| formula | symmetry | system | functional | remark | result | measured |
|---|---|---|---|---|---|---|
| trigonal SnGe2S3 | #156 | - | r²SCAN | doubtful: it relaxed to a cell whose proportions differ from the given one's by over 8% | volume 22.8 Å³ per atom | - |
| PtNi3 | P2/m | at 12 GPa | GGA-PBE | - | mean density of states in a window of roughly ±0.2 eV centred on EF 1.376 states/eV per atom; mean carrier speed at the Fermi energy 2.772 10⁵ m/s; spin polarization P close to the Fermi level -49.66 %; maximum local spin moment 0.661 μB | - |
| Hf4TiCN4 | R3m | -4.5% biaxial strain in the (0001) plane | MACE-MPA-0 (machine-learned potential) | - | total energy per atom referenced to zero strain 83.10 meV atom⁻¹; mean in-plane stress σ∥ (positive = tensile) -27.39 GPa | - |
| cubic Ca3PbF8 | #221 | - | PBEsol+D3 | - | lowest optical-branch frequency at the BZ center (negative for an imaginary mode) 112.7 1/cm | - |
| rhombohedral InAl4N5 | #166 | - | GGA-PBEsol | - | volume 9.1 Å³ per atom | - |
| β-silicon nitride | - | - | GGA-PBEsol | without LO-TO splitting | highest optical phonon frequency at Γ 1041 1/cm | highest zone-centre phonon 1047 cm⁻¹ (Raman) |
| tetragonal LaMnSi | #129 | - | GGA-PBEsol | - | volume 19.7 Å³ per atom | - |
| W3SnSe5Te3 | Pm | -4.5% uniaxial strain along [010] | vdW-DF2 | - | mean density of states in a window of roughly ±0.4 eV centred on EF 0.264 states/eV per atom | - |
| face-centered cubic ruthenium | - | - | SCAN | - | mean density of states in a window of roughly ±0.2 eV centred on EF 1.007 states/eV per atom; mean carrier speed at the Fermi energy 7.116 10⁵ m/s | - |
| ZrSnS4 | - | ultrathin sheet, -0.5% in-plane biaxial strain | GGA-PBEsol | - | valence band maximum below the vacuum level 6.48 eV | - |
| monoclinic SnGe5N8 | #6 | (001) in-plane biaxial strain of -1.2% | GGA-PBEsol | - | total energy per atom referenced to zero strain 3.330 meV atom⁻¹; mean in-plane stress σ∥ (positive = tensile) -3.280 GPa | - |
| monoclinic Cd5MnSe2Te4 | #8 | - | MACE-MPA-0 (machine-learned potential) | - | heat of formation -0.49 eV atom⁻¹ | - |
| monoclinic Y4HfZrSi2O14 | #8 | - | SevenNet-l3i5 (machine-learned potential) | - | volume 15.0 Å³ per atom | - |
| monoclinic Cs2PNO6 | #6 | - | AM05 | - | heat of formation -1.60 eV atom⁻¹ | - |
| zinc-blende aluminum phosphide | - | (110) in-plane biaxial strain of -2% | GGA-PBE | - | volume 20.3 Å³ per atom | - |
| YTaO4 | P-4m2 | at 7.5 GPa | GW (G0W0@PBE) | - | calculated band-gap energy 3.66 eV | YTaO4 (phase not stated) at ambient pressure: optical gap 5.1 eV (absorbance spectrum) |
| rhombohedral potassium niobate | #160 | uniaxially strained by +2% along [0001], zero transverse strain | GW (G0W0@PBE) | - | calculated band-gap energy 4.08 eV | - |
| monoclinic HfZrSe4 | #12 | under +4.5% shear between [010] and [001] | PBE+D3(BJ) | - | calculated band-gap energy 0.00 eV | - |
| Ga4Te2SeS | - | ultrathin sheet, +2.4% in-plane biaxial strain | LDA | doubtful | CBM depth below vacuum 4.45 eV | - |
| cubic Cs2InScH6 | #225 | - | GGA-PBEsol | - | CBM effective mass 0.79 m_e | - |
| tetragonal bismuth oxychloride | #129 | uniaxially strained by +4.5% along [110], zero transverse strain | PBE+D3(BJ) | without LO-TO splitting | highest optical phonon frequency at Γ 446 1/cm | - |
| trigonal Cd3Se2Te | #156 | (0001)-plane biaxial strain: +3%, cell clamped out of plane | PBEsol+D3(BJ) | - | total energy per atom referenced to zero strain 17.56 meV atom⁻¹; mean in-plane stress σ∥ (positive = tensile) 3.178 GPa | - |
| Al2TeSe | R3m | - | LDA | - | second-order elastic constant C13 11.76 GPa; second-order elastic constant C33 34.84 GPa; second-order elastic constant C44 10.28 GPa; ν_VRH 0.247 | - |
| orthorhombic Ag6InSn | #25 | (100) in-plane biaxial strain of +1% | r²SCAN | - | volume 19.4 Å³ per atom | - |
| trigonal Al4Te2SeS | #156 | (0001)-plane biaxial strain: +1.6%, cell clamped out of plane | GW (G0W0@PBEsol) | - | calculated band-gap energy 1.55 eV | - |
| monoclinic SnGe | #12 | (010) in-plane biaxial strain of +1.5% | PET-OMat-S (machine-learned potential) | - | lowest optical-branch frequency at the BZ center (negative for an imaginary mode) 46.26 1/cm | - |
| gallium(II) sulfide (GaS) | - | ultrathin sheet, uniaxially strained in-plane by +1.5%, normal to a shortest lattice vector, remaining dimensions unchanged | GGA-PBE | - | valence band maximum below the vacuum level 6.06 eV | - |
| tetragonal FeRu | #123 | - | GGA-PBEsol | doubtful | mean density of states in a window of roughly ±0.2 eV centred on EF 1.347 states/eV per atom; mean carrier speed at the Fermi energy 4.440 10⁵ m/s | - |
| MgMnTe2 | P3m1 | - | PET-OMat-S (machine-learned potential) | - | lowest optical-branch frequency at the BZ center (negative for an imaginary mode) 20.55 1/cm | - |
| tetragonal Pb2HfZrO6 | #107 | - | SevenNet-0 (machine-learned potential) | without LO-TO splitting | highest optical phonon frequency at Γ 780 1/cm | - |
| α-quartz silica | #154 | uniaxial strain ∥ [1-100]: +1.5% | GGA-PBEsol | - | ε(0) 4.6 | unstrained SiO2 (quartz, P3121): static permittivity 4.5 (at 1.8 GHz) |
| tetragonal niobium phosphide (NbP) | #109 | uniaxial strain ∥ [001]: -1.5% | GGA-PBEsol | - | volume 15.6 Å³ per atom | - |